DFT-HSE06 gives trirutile-type magnesium bismuthate a calculated direct band gap of 1.04 eV. In experiments on it, the band gap is 1.8 eV (approximate, n-type conducting).
DFT-HSE06 gives Ge2SeS (Pmc21, orthorhombic) a calculated direct band gap of 1.70 eV and a calculated SOC-corrected band gap of 1.37 eV. Experiment gives Ge2SeS (alloy, Pnma) a smallest direct gap of 1.38 eV (polarised absorption and photoreflectance) and a band gap of 1.38 eV (polarised absorption and photoreflectance).
DFT-HSE06 predicts that Li2CaI4 (C2/m) has a calculated direct band gap of 5.11 eV and a calculated SOC-corrected band gap of 4.62 eV.
DFT-HSE06 gives Mg3ZnS4 (Pmn21) a calculated direct band gap of 4.29 eV.
r2SCAN+U+rVV10 predicts that V2Mg5O10 (P21/m, monoclinic) (nonmagnetic calculation) has a calculated direct band gap of 3.59 eV.
r2SCAN0 gives LiSiBO4 (I-4, tetragonal) a calculated direct band gap of 10.43 eV, a mass density of 2.82 g/cm³ and an energy relative to competing phases of -5 meV/atom.
DFT-HSE06 predicts that CoC6O2N6H8 (C2/m) has a calculated direct band gap of 4.21 eV.
DFT-HSE06 gives MgAl2GeN4 (I-42m) a calculated direct band gap of 4.71 eV.
DFT-HSE06 predicts that CdPbF6 (R-3, rhombohedral) has a calculated direct band gap of 4.30 eV.
DFT-HSE06 gives KSi2O4(OH) (C2/m) a calculated direct band gap of 6.72 eV.
DFT-HSE06 gives Zn2Cd2TeSe3 (C2, monoclinic) a calculated direct band gap of 1.78 eV and a calculated SOC-corrected band gap of 1.61 eV.
DFT-HSE06 gives In2AlN3 (Cmc21) a calculated direct band gap of 2.06 eV.